Computed values

Within r2SCAN, ordered Ga0.5In0.5As0.5P0.25Sb0.25 (space group #3) is found to have an atomic volume of 26.4 A^3/atom.
Within MS-B86bl, Ti2Al3 (space group #83) is found to have an atomic volume of 16.2 A^3/atom.
Within OFR2, La3SnO (space group #221) (biaxially strained by -0.8% in the (001) plane) is found to have an atomic volume of 24.8 A^3/atom.
In the lab, unstrained TiSe (P63/mmc) shows a volume of 17.06 Å³/atom (diffraction). TiSe (space group #194) (-0.5% uniaxial deformation along [0001]) was studied in PET-OMAD-S (machine-learned potential), where its atomic volume equals 16.5 A^3/atom.
In experiments on MgWO4 (P2/c), the volume is 11.00 Å³/atom (diffraction). monoclinic MgWO4 was studied in TM, where its atomic volume equals 11.0 A^3/atom.
Within HSE06, SrNiBr6 (space group #166) (remark: doubtful: it relaxed to a cell whose proportions differ from the given one's by over 8%) is found to have an atomic volume of 34.7 A^3/atom.
Within PBEsol, TiCo4Al3 (space group #139) is found to have an atomic volume of 11.6 A^3/atom.
Within PBEsol, Sr2Cu2CdO2S2 (space group #139) is found to have an atomic volume of 16.6 A^3/atom.
Pd5Zn2Cu (space group #139) was studied in HSE06, where its atomic volume equals 14.3 A^3/atom.
Within PBEsol, NbAl (space group #63) is found to have an atomic volume of 16.6 A^3/atom.
Within r2SCAN, CdLa2N2 (space group #139) is found to have an atomic volume of 19.7 A^3/atom.
As measured, MgPt3 (P4/mmm) has a volume of 14.00 Å³/atom (diffraction). MgPt3 (space group #69) was studied in vdW-DF2, where its atomic volume equals 17.2 A^3/atom.
As measured, Ga2S3 (Cc) has a volume of 21.34 Å³/atom (294 K, diffraction). Ga2S3 (space group Imm2) was studied in r2SCAN, where its atomic volume equals 21.9 A^3/atom.
AlIn3Se8 (space group Cm) was studied in rVV10, where its atomic volume equals 26.2 A^3/atom.
HfNbPd (space group #129) was studied in PET-OMat-S (machine-learned potential), where its atomic volume equals 18.4 A^3/atom.
CaNi3ZnAl (space group #10) (-0.5% uniaxial deformation along [100]) was studied in r2SCAN+rVV10, where its atomic volume equals 14.6 A^3/atom.
When Hf2Pd (I4/mmm) is measured, the volume is 19.48 Å³/atom (diffraction). Hf2Pd (space group #140) was studied in r2SCAN, where its atomic volume equals 19.5 A^3/atom.
Within PBEsol, Mg3Y6Cu2Ni (space group #65) (biaxially strained by -1% in the (010) plane) is found to have an atomic volume of 23.0 A^3/atom.
Mg3Si2 (space group #127) was studied in HISS, where its atomic volume equals 19.0 A^3/atom.
Within PET-OMat-S (machine-learned potential), NiRhPt4Al6 (space group #139) is found to have an atomic volume of 14.3 A^3/atom.
Within MS2, Ti3AuN (space group #194) is found to have an atomic volume of 13.9 A^3/atom.
Within PET-OMat-S (machine-learned potential), NiGa2Se4 (space group I-42m) is found to have an atomic volume of 24.2 A^3/atom.
TaPt2Al (space group #123) was studied in HSE06, where its atomic volume equals 15.2 A^3/atom.
Within HSE06, ordered CdS0.2Se0.2Te0.6 (space group #160) (-0.8% uniaxial deformation along [0001]) is found to have an atomic volume of 31.9 A^3/atom.
Within HSE12s, Mn3HgTe4 (space group #1) (+3% uniaxial deformation along [010]) is found to have an atomic volume of 34.1 A^3/atom.
Within PBEsol, WMoCo2 (space group Cmmm) is found to have an atomic volume of 12.6 A^3/atom.
Hf3V3C2N4 (space group P3m1) was studied in MACE-MPA-0 (machine-learned potential), where its atomic volume equals 10.4 A^3/atom.
Within HSE06, VCo (space group Pm-3m) is found to have an atomic volume of 12.3 A^3/atom.
Within mBEEF, SrCaMgP2 (space group #36) is found to have an atomic volume of 25.2 A^3/atom.
Within PBEsol, Pt4NiAu (space group #123) is found to have an atomic volume of 14.6 A^3/atom.
Cd3S2Te (space group #119) was studied in PBEsol, where its atomic volume equals 27.7 A^3/atom.
Within r2SCAN, La4Se3SCl4 (space group #6) (biaxially strained by -1.2% in the (001) plane) is found to have an atomic volume of 24.8 A^3/atom.